DFT results

| formula | space group | system | experiment | theory | average volume per atom [Å3/atom] |
|---|---|---|---|---|---|
| TaZr2Te6 | P-3m1 | - | - | r2SCAN+D3(BJ) | 29.4 |
| 4H-SiC | P63mc | at 5 GPa | SiC (R3m) at ambient pressure: volume 10.33 Å³/atom (diffraction) | MS0 | 10.2 |
| Ba2BrN2 | No. 15 | - | - | HISS | 24.8 |
| Ca3Ga2O6 | No. 139 | - | - | MACE-MPA-0 (machine-learned potential) | 12.8 |
| As2Hg3In3PSe3 | No. 8 | +4.5% biaxial strain in the (010) plane | - | PET-MAD-S 1.6 (machine-learned potential) | 30.0 |
| Ag2F5Sc | No. 71 | at 6 GPa | - | r2SCAN | 13.2 |
| Ge2Si | I41/amd | - | - | r2SCAN | 21.8 |
| Sc2O3 | R-3 | - | Sc2O3 (Ia-3): volume 11.89 Å³/atom (296 K, diffraction) | r2SCAN | 12.3 |